## Li2BiSbO6 (space group Amm2)
r²SCANh results
calculated band gap: 1.69 eV

## Ag2O, (111) film, about 11 Å thick
PBEsol results
calculated band gap: 0.39 eV

## InSbSTe2 (space group R3m), sheet, layer count 2
r²SCAN+D3(BJ) results
calculated band gap: 0.66 eV

## Sb2Se3 (space group Pnma), sheet, layer count 2
HSE06 results
calculated band gap: 1.22 eV
experiment: bulk Sb2Se3 (Pnma): band gap = 1.2 eV (300 K)

## beta-CdIn2Se4 (space group I-4)
HSE06@PBE results
calculated band gap: 1.66 eV
experiment: band gap = 1.3 eV (β, indirect, absorption edge)

## H2CoO2 (space group P-3m1)
HSE06 results
calculated band gap: 0.00 eV

## beta-Ga2O3 (space group C2/m), (001) surface, 22.3 Å film
rev-vdW-DF2 results
calculated band gap: 1.23 eV
experiment: bulk Ga2O3 (β, C2/m): optical gap = 4.7 eV (single crystal, (001) face, UV transmission)

## Au (space group Im-3m), (1 1 1) slab, 9.4 Å thick film
rSCAN results
calculated band gap: 0.00 eV
experiment: bulk Au (Fm-3m): band gap = 0 eV (a metal, no gap)

## CrSe (space group P6_3/mmc), (11-20) slab, 5.5 Å thick film
PBEsol results
remark: not the ground state
calculated band gap: 0.00 eV

## AlGaAsN (space group Pmm2)
PBE results
calculated band gap: 0.00 eV

## SnSSe (space group Cm), sheet, 1 layer
PBE+D3(BJ) results
calculated band gap: 0.94 eV
experiment: SnSSe (alloy, P-3m1): band gap = 1.59 eV (nanostructure, diffuse reflectance)

## AuBiAsBr (space group R3m), sheet, 1L
revPBE+D3(BJ) results
calculated band gap: 0.00 eV